Simulation summary

1. AgYO$_2$ in No. 194, -1% biaxial strain in the (11-20) plane: HSE06@PBE calculated direct band gap 4.344 eV
2. Mn3PtPdNi in Pmm2: DFT (PBE) (remark: not the ground state) heat of formation -0.18 eV per atom
3. PtAg3 in Pm-3m, +1.5% biaxial strain in the (001) plane: DFT (PBEsol) density 13.29 g/cc, average nearest-neighbor distance ⟨d$_{NN}$⟩ 2.824 angstrom, shortest Ag nearest-neighbour distance 2.824 angstrom, maximum first-shell bond length around silver 2.876 angstrom, lattice strain Δd/d$_0$ of the (001) planes -2.232 %
4. anatase TiO$_2$: r²SCAN0 calculated direct band gap 5.154 eV [experiment: smallest direct gap 3.98 eV (anatase, experiment quoted from earlier work)]
5. Cu6Hg3As4S12 in R3, -1.5% uniaxial strain along [0001]: MACE-MPA-0+D3(BJ) (machine-learned potential) frequency of the lowest Γ-point optical mode (negative values denote imaginary frequencies) 34.64 cm⁻¹
6. CsPbBr$_3$ in No. 38: DFT-LDA volume per atom 37.2 Å^3/atom [experiment: CsPbBr3 (Pnma): volume 39.83 Å³/atom (diffraction)]
7. Mn$_3$NiZn$_4$ in No. 65: DFT (PBEsol) density 8.066 g/cc, average nearest-neighbor distance ⟨d$_{NN}$⟩ 2.555 angstrom, cell length a 6.971 angstrom, unit-cell edge length b 7.630 angstrom, c 3.755 angstrom, average distance from the Ni site to its 12 nearest neighbors 2.599 angstrom
8. ZrHfMo4N6 in P-3m1: PW91 volume per atom 10.7 Å^3/atom
9. Hg$_8$S$_4$Te$_3$Se in No. 156: PET-OMat-S (machine-learned potential) modulus of rigidity (Hill average) 12.62 GPa, Hill-averaged Young's modulus 34.27 GPa, second-order elastic constant C$_{11}$ 57.16 GPa, second-order elastic constant C$_{12}$ 33.23 GPa, second-order elastic constant C$_{13}$ 28.13 GPa, second-order elastic constant C$_{33}$ 69.14 GPa
10. W$_2$S$_3$Se in No. 156: hybrid DFT (HSE06) calculated VBM–CBM gap 1.35 eV
11. CoCu$_3$ in No. 166: LAK density of electronic states g(E) within roughly 0.2 eV on either side of the Fermi level 0.397 states/eV per atom, average v$_F$ 6.372 10⁵ m/s, spin polarisation near the Fermi level -32.38 %, maximum spin magnetic moment on a single atom 1.985 Bohr magnetons
12. TiBiFe2O6 in R3: DFT (PBE) volume per atom 11.8 Å^3/atom